| formula | space group | system | lab value | functional | result |
|---|---|---|---|---|---|
| FePTe | P2_1/c | - | - | r2SCAN meta-GGA | volume 16.6 Å³ per atom |
| Sr4SbPBr2 | I-4m2 | - | - | MS-B86bl | formation energy per atom -1.54 eV atom⁻¹ |
| Mg2Cd3S4Te | R3m | - | - | r2SCAN meta-GGA | lowest ω_opt(Γ) (< 0 if imaginary) 28.13 cm^-1 |
| Al2Pt2LaIn | P-3m1 | - | - | r²SCAN+SOC | formation energy per atom -0.91 eV atom⁻¹ |
| In2Ba3As3P | C2 | at a pressure of 3 GPa | - | PET-OMat-S (machine-learned potential) | lowest ω_opt(Γ) (< 0 if imaginary) 43.30 cm^-1 |
| barium peroxide (BaO2) | Immm | - | BaO2 (I4/mmm): volume = 16.33 Å³/atom (diffraction) | DFT (PBEsol) | volume 17.8 Å³ per atom |
| AlZnMg | F-43m | - | - | r2SCAN meta-GGA | D(E) averaged from about 0.2 eV below to about 0.2 eV above EF 0.333 states/eV per atom; Fermi velocity averaged over the Fermi surface 10.39 10⁵ m/s; intraband plasma frequency ωp (isotropic average) 7.330 eV; ρ × λ (directional average) 10.35 10⁻¹⁶ Ω m² |
| HgZnSTe | I212121 | -0.75% uniaxial strain along [001] | - | r2SCAN meta-GGA | E_strain 0.161 meV atom⁻¹; uniaxial stress σ (positive in tension) -0.256 GPa |
| monoclinic Cu2SiS3 | Cc | biaxial ε∥ = +1.5%, (001) plane | - | DFT (PBEsol) | volume 17.4 Å³ per atom |
| Ni5Pt | P-6m2 | - | - | PET-OMat-S (machine-learned potential) | volume 11.9 Å³ per atom |
| Pt2TiSe6 | P-3m1 | at a pressure of 4 GPa | - | r²SCAN+D3(BJ) | lattice constant a 3.646 angstrom; unit cell dimension c 15.52 angstrom; calculated density 8.475 g cm⁻³; average distance from each atom to its closest neighbor 2.508 angstrom; minimum distance from Se to its nearest neighbors 2.480 angstrom; maximum first-shell Se–neighbour separation r_max 2.560 angstrom |
| LaY2In | P4/mmm | - | - | DFT (PBEsol) | formation energy per atom -0.29 eV atom⁻¹ |